DFT results

Calculations on the nickel manganese fluoride NiMn2F6 (space group P-31m) with r2SCAN+U yield a volume of 12 Å³/atom.
Calculations on the lithium thallium silver telluride LiTl2AgTe2 (space group P-4m2) (gap: HSE06, wavelength: 589, thickness: 500) with r2SCAN+rVV10 with independent particles and HSE06's gap, at long wavelengths yield a n(0) (IPA) of 3.31 and a Δn(ω→0) in the IPA of 0.111.
With r2SCAN+U fit to orders, Monte Carlo, we obtain for the potassium manganese chromium fluoride KMnCrF6 (space group F-43m) a Curie temperature from energy mapping of 71 K.
With PBEsol, we obtain for the Y-Ni-Be compound Y3Ni7Be2 (space group R-3m) a mass density of 7.21 g/cm^3 and a total DOS at the Fermi energy of 0.44 per eV per atom.
With r2SCAN, we obtain for the lanthanum scandium antimonide LaScSb (space group I4/mmm) (non-spin-polarized) a calculated electronic band gap of 0.0 eV.
In the lab, LiBO2 (P21/c) shows an optical gap of 7.56 eV (vacuum-UV transmission cutoff). Calculations on lithium metaborate (LiBO2) (space group Cmc21) with r2SCANh yield a calculated electronic band gap of 6.7 eV.
With r2SCAN, we obtain for the cerium iron boride CeFeB4 (space group Cmmm) a calculated electronic band gap of 0.0 eV.
With r2SCAN+rVV10, we obtain for Bi2Ge5S8 (space group Cm) a heat of formation of -0.3 eV atom⁻¹.
With r2SCAN, we obtain for TaReFe2B2 (space group Pmn21) a heat of formation of -0.4 eV atom⁻¹.
With r2SCAN, we obtain for ordered In0.5Ga0.5Te (space group P-3m1) a mass density of 5.27 g/cm^3, an energy above the convex hull of competing phases of 25 meV atom⁻¹ and an atomisation energy per atom of 2.88 eV atom⁻¹.
With r2SCANh, we obtain for Bi2MgO6 (space group P42/mnm) a volume of 13 Å³/atom.
Calculations on lead zinc tungstate (Pb2ZnWO6) (space group R-3) with r2SCAN yield an optical dielectric constant calculated with r2SCAN of 6.23.
With r2SCAN+U, we obtain for the nickel iron technetium oxide NiFe2TcO6 (space group R32) a mass density of 5.86 g/cm^3 and an energy above the convex hull of competing phases of 40 meV atom⁻¹.
With r2SCAN+rVV10, we obtain for the iron chromium bromide FeCrBr6 (space group R3) a net magnetic moment μ of 0.0 μB per atom.
Calculations on beta-sodium metaaluminate with r2SCAN yield a bulk modulus of 88 GPa.
Calculations on the barium cerium fluoride BaCeF6 (space group Cmme) with r2SCAN+U yield a heat of formation of -4.1 eV atom⁻¹.
Calculations on Sr2CoO2Cl2 (space group I4/mmm) with r2SCAN yield a volume of 18 Å³/atom.
With rev-vdW-DF2, we obtain for rock-salt silver(I) bromide a net magnetic moment μ of 0.0 μB per atom.
As measured, Cr2O3 (R-3c) has a volume of 9.65 Å³/atom (diffraction). With r2SCAN+U, we obtain for chromium(III) oxide (Cr2O3) (space group Pn-3m) a volume of 10 Å³/atom.
With r2SCAN+D4, we obtain for phosphorus trichloride (PCl3) (space group Pnma) a volume of 28 Å³/atom.
With r2SCAN, we obtain for Mg2TiPt3 (space group P4/mmm) a largest atom-resolved magnetic moment of 0.56 Bohr magnetons, a μ0M of 0.00 T, an absolute value of the spin polarization at EF of 0.0 % and a FM stabilisation energy against the most favourable competing order of -1 meV per magnetic atom.
Calculations on the cesium chloride CsCl2 (space group I4/mmm) with G0W0 with the Bethe-Salpeter equation (from r2SCAN) yield a calculated optical band gap (G0W0-BSE) of 2.83 eV, a lowest direct exciton energy (G0W0+BSE) of 2.83 eV and a calculated excitonic binding energy entering the optical bandgap of 1.80 eV.
With PBE, we obtain for Sc2B3C9 (space group Pm) a volume of 9 Å³/atom.
With HSE06, we obtain for ZnBeF4 (space group I41/a) a calculated direct band gap of 8.21 eV.
In experiments on Th2Co7 (P63/mmc), the volume is 14.98 Å³/atom (diffraction). With r2SCAN, we obtain for Th2Co7 (space group R-3m) a volume of 15 Å³/atom.
With PBE, we obtain for ZrMnSiH (space group P4/nmm) a heat of formation of -0.6 eV atom⁻¹.
With r2SCAN, we obtain for the Re-Ir compound ReIr3 (space group Pm-3m) a mass density of 22.22 g/cm^3, an energy above the convex hull of competing phases of 101 meV atom⁻¹, an atomisation energy per atom of 7.33 eV atom⁻¹ and a total DOS at the Fermi energy of 0.94 per eV per atom.
Experimentally, BiMnO3 (C2/c) has a band gap of 0.9 eV (monoclinic distorted perovskite, powder, soft X-ray emission and absorption). With r2SCAN+U, we obtain for monoclinic bismuth manganite (space group C2/c) a calculated direct band gap of 0.37 eV.
Calculations on the silver scandium selenide AgScSe2 (space group P63mc) with r2SCAN+rVV10 yield a net magnetic moment μ of 0.0 μB per atom.
With r2SCAN, we obtain for the vanadium antimonide V3Sb2 (space group C2/m) a volume of 19 Å³/atom.
Calculations on the barium thorium fluoride Ba2ThF8 (space group I4/mmm) with r2SCAN yield a volume of 21 Å³/atom.
Calculations on the V-Ir-Pt compound VIrPt2 (space group Cmcm) with r2SCAN yield a shear modulus G of 105.2 GPa and a Young's modulus (Y) of 281 GPa.